Simulation summary

compound & symmetry & case & method & mean atomic volume [Å3/atom] & measured \\
\hline
TaNi₆GeSi & P-6 & - & GGA-PBEsol & 11.7 & - \\
4H-SiC & P63mc & +1.5% biaxial strain in the (0001) plane & GGA-PBEsol & 10.6 & unstrained SiC (R3m): volume = 10.33 Å³/atom (diffraction) \\